Computed values

Calculations on VSn2S4Se2 (Cm) (alternating spin-up and spin-down (001) planes) with HSE06+D3(BJ) yield a largest spin moment on one atom of 1.178 μB.

With PBEsol+SOC, we obtain for cubic perovskite thallium manganese fluoride (-2% strain applied along the [001] axis) a largest spin moment on one atom of 4.471 μB and a largest orbital moment on one atom, in size of 0.001 μB. As measured, unstrained TlMnF3 (cubic perovskite, Pm-3m) has an ordered moment of 4.9 μB (for Mn, 4.2 K, neutron diffraction).

Calculations on U2RuGa8 (P4/mmm) with PBEsol (remark: not the ground state; doubtful) yield a largest spin moment on one atom of 1.533 μB.

With LDA, we obtain for Ba3HfTiMnO9 (P3m1) a largest spin moment on one atom of 2.591 μB.

With LDA, we obtain for NiZrGeAs (P4/nmm) (P = 2 GPa) a largest spin moment on one atom of 0.000 μB.

Calculations on η-manganese(II) nitride (alternating spin-up and spin-down (110) planes) with HSE06 yield a largest spin moment on one atom of 3.987 μB. As measured, Mn3N2 (I4/mmm) has an ordered moment of 3.4 μB (for Mn, 11 K, neutron powder diffraction).

Calculations on Ag2MnSeO6 (R3) with LAK yield a largest spin moment on one atom of 2.890 μB.

Calculations on PbNiC2O6 (R-3m) with vdW-DF2 yield a largest spin moment on one atom of 1.650 μB.

Calculations on CsErS2 (R-3m) with WC yield a largest spin moment on one atom of 2.695 μB.

Calculations on Heusler MnCo2Si (Fm-3m) (-1% biaxial strain in the (111) plane) with LDA yield a largest spin moment on one atom of 2.829 μB, an energy relative to the unstrained cell of 3.643 meV/atom and a mean in-plane stress, positive in tension of -5.576 GPa. Experimentally, unstrained MnCo2Si (Heusler, Fm-3m) has an ordered moment of 3.57 μB (for Mn).

With HSE06, we obtain for CsFeI2Br (C2/m) (parallel magnetic moments) a largest spin moment on one atom of 3.506 μB.

With HSE12s, we obtain for Mn3IrRhSe8 (Cm) (remark: not the ground state) a largest spin moment on one atom of 4.570 μB.

Calculations on scheelite ErAsO4 (using the GdAsO4 cell parameters) with HSE06 yield a largest spin moment on one atom of 2.960 μB.

With LDA, we obtain for VZrS2Se2 (P-3m1) (P = 3 GPa) a largest spin moment on one atom of 0.655 μB.

Calculations on K3MnCl5 (I4/mcm) (alternating spin-up and spin-down (101) planes) with r2SCAN yield a largest spin moment on one atom of 4.373 μB and an energy relative to the ferromagnetic start of -1.35 meV per Mn atom.

Calculations on Fe2Mg2OTe3 (P-4m2) (spins parallel) with HSE06 yield a largest spin moment on one atom of 3.490 μB.

Calculations on C4H12CuN2O4 (P21/c) (P = 2 GPa) with r2SCAN+D3(BJ) yield a largest spin moment on one atom of 0.647 μB.

With r2SCAN, we obtain for Ba2IrCrO6 (Fm-3m) a largest spin moment on one atom of 2.640 μB.

With HSE06, we obtain for H6VO3F3 (R3m) (P = 3 GPa) a largest spin moment on one atom of 1.531 μB.

With GAM, we obtain for NiZrO3 (R-3) a largest spin moment on one atom of 1.534 μB.

Calculations on Mg4VO5 (I4/m) (collinear up-up-down state) with PBEsol yield a largest spin moment on one atom of 2.510 μB and an energy relative to the parallel start of -63.61 meV per V atom.

With SCAN0, we obtain for RbFeSe2 (C2/c) a largest spin moment on one atom of 3.690 μB. Measurements on it find an ordered moment of 2.66 μB (for Fe, moment perpendicular to chain).

Calculations on CuZnP2O7 (C2/c) with PBEsol yield a largest spin moment on one atom of 0.648 μB and an energy relative to the C2 order of -2.184 meV/atom.

With LDA, we obtain for La6IrO12 (R-3) (+3% isotropic strain within the (0001) plane) a largest spin moment on one atom of 1.129 μB, an energy relative to the unstrained cell of 19.16 meV/atom and a mean in-plane stress, positive in tension of 6.464 GPa.